formula; symmetry; case; functional; result; measured
orthorhombic ordered Sn0.5Si0.5O2; C2221; (110) surface, 15.8 Å film; GGA-PBE; "mean distance to the nearest neighbour 1.703 Å; distance between the film's outermost nuclei 13.50 Å; shortest distance between two atoms 1.619 Å"; -
hexagonal ordered FeSn0.5Ge0.5; P-6m2; Ga(Sn) (site 3 of 3), 16.7% Ga; GGA-PBEsol; "lattice constant a 4.974 Å; lattice constant c 8.613 Å; mean distance from the doped site to its 9 nearest neighbours 2.609 Å; change in volume per atom -1.680 %"; -
rhombohedral antimony selenide; -; sheet, 2 layers; PBE+D3; ionization energy 5.29 eV; Sb2Se3 (orthorhombic, Pbnm setting, Pnma): ionisation energy = 5.13 eV ((100) face, XPS valence band edge and secondary electron cut-off)
AlGaP2; P-4m2; -; GFN1-xTB (tight binding); bulk modulus 69 GPa; -